Calculated properties

SevenNet-0 (machine-learned potential) gives NaNbO2S in P4/mmm (at 15 GPa) a V/N of 14.4 Å³/atom.
DFT (PBE) predicts that LuY2Ni3Sb3 in P3m1 (uniaxial strain ε = +1% along [11-20]) has a V/N of 21.2 Å³/atom.
DFT (PBE) predicts that InNbS4 in Cmmm (at 2 GPa) has a V/N of 22.3 Å³/atom.
MACE-MPA-0+D3(BJ) (machine-learned potential) predicts that BaAl2HfO6 in R32 has a V/N of 11.0 Å³/atom.
GFN1-xTB (tight binding) gives InGaN2 in Cm (+2.4% biaxial strain in the (010) plane) a V/N of 15.3 Å³/atom.
As measured, ScGa3 (Pm-3m) has a volume of 17.17 Å³/atom (diffraction). DFT (PBEsol) predicts that AuCu3-type ScGa3 has a V/N of 16.6 Å³/atom.
Experiment gives Te (P3121) at ambient pressure a volume of 33.94 Å³/atom (diffraction). PBE+D4 gives trigonal tellurium in P3221 (at 1 GPa) a V/N of 31.8 Å³/atom.
DFT (PBE) gives Y2GaBN4 in P3m1 (at 3 GPa) a V/N of 13.6 Å³/atom.
PET-OMAD-S (machine-learned potential) predicts that Ba2LaTaO6 in R-3 (at 4 GPa) has a V/N of 15.6 Å³/atom.
r2SCAN meta-GGA gives Cs4Si3S3 in Fmm2 a V/N of 35.8 Å³/atom.
PBE+D3(BJ) gives Al6Se5S in Cm a V/N of 24.0 Å³/atom.
LAK predicts that GeSb2Te4 in I-4m2 has a V/N of 33.9 Å³/atom.
TPSS predicts that In2SbAs in P-4m2 (at 4 GPa) has a V/N of 30.1 Å³/atom.
r2SCAN meta-GGA predicts that CdRuP2 in R3m has a V/N of 20.8 Å³/atom.
When unstrained PdZn (P4/mmm) is measured, the volume is 14.06 Å³/atom (diffraction). DFT (PBEsol) gives L10 PdZn (uniaxial strain ε = -1% along [100]) a V/N of 13.7 Å³/atom.
DFT (PBEsol) gives PdPtGeSi in Pm ((001) in-plane biaxial strain of -1%) a V/N of 15.3 Å³/atom.
Experimentally, La (P63/mmc) has a volume of 37.42 Å³/atom (diffraction). PET-OMAD-S (machine-learned potential) predicts that double hexagonal close-packed lanthanum metal (initialized in the P63/mmc phase) (remark: doubtful: it relaxed to a cell whose proportions differ from the given one's by over 8%) has a V/N of 33.8 Å³/atom.
DFT (PBEsol) predicts that Al2NP in P3m1 has a V/N of 15.0 Å³/atom.
As measured, unstrained AlN (P63mc) has a volume of 10.43 Å³/atom (diffraction). DFT (PBE) predicts that zinc-blende aluminium nitride ((110) in-plane biaxial strain of +0.8%) has a V/N of 10.8 Å³/atom.
When ZnTe (F-43m) is measured, the volume is 28.08 Å³/atom (diffraction). SevenNet-l3i5 (machine-learned potential) gives rock-salt zinc telluride in Fm-3m a V/N of 24.0 Å³/atom.
GFN1-xTB (tight binding) gives In4PAs3 in R3m a V/N of 27.7 Å³/atom.
r²SCAN+rVV10 gives FeNi2Pt in Pmmm a V/N of 12.2 Å³/atom.
r2SCAN meta-GGA predicts that Ti2WMoC4 in C2/m ((001) in-plane biaxial strain of +3%) has a V/N of 10.7 Å³/atom.
PET-OMat-S (machine-learned potential) predicts that PtMoCSn in P3m1 (at 12 GPa) has a V/N of 15.6 Å³/atom.